Ag<sub>2</sub>HfMoF<sub>12</sub> (space group Cmmm), ε_[010] = +2%, uniaxial by PBE0 (remark: doubtful: the step to a band edge, which was taken from another method's bands, may not hold here) -> computed band-gap energy 1.51 eV
cubic CdS (space group F-43m) by GW (G0W0@PBE) -> computed band-gap energy 1.79 eV [lab value: band gap 2.4 eV (sphalerite)]
KSbS2 (space group C2/c), +3.38% shear strain between [001] and [010] by HSE06@PBE -> computed band-gap energy 2.28 eV [lab value: unstrained KSbS2 (C2/c): band gap 1.67 eV (polycrystal, 300 K, database entry flagged as not calculated)]
Pt<sub>4</sub>GeSi<sub>3</sub> (space group Pm), ε_[010] = -0.8%, uniaxial by rSCAN -> computed band-gap energy 0.00 eV
GeZr<sub>2</sub>O<sub>6</sub> (space group C222) by HSEsol -> computed band-gap energy 6.08 eV
ZrCl<sub>4</sub> (space group P2/c), ε_[100] = -1%, uniaxial by HSE06@PBE -> computed band-gap energy 5.18 eV
InGa2Al2P5 (space group Imm2), -3.6% biaxial strain in the (010) plane, other dimensions held by DFT-HSE06 -> computed band-gap energy 1.75 eV
Hf<sub>2</sub>S<sub>3</sub>Se (space group P3m1), P = 8 GPa by LDA (VWN) -> computed band-gap energy 0.00 eV
NbMoRuCo (space group Pmmm), (100) plane strained biaxially by -0.5% by DFT-PBEsol -> computed band-gap energy 0.00 eV
Sn<sub>2</sub>S<sub>2</sub>SeTe (space group P3m1), (0001) plane strained biaxially by -2% by PBE+D3(BJ) -> computed band-gap energy 0.00 eV
InAl<sub>3</sub>O<sub>6</sub> (space group Pm) by GW (G0W0@PBE) -> computed band-gap energy 4.40 eV
Sn<sub>2</sub>Ge<sub>5</sub>Si<sub>5</sub> (space group P3m1) by DFT-PBE -> computed band-gap energy 0.00 eV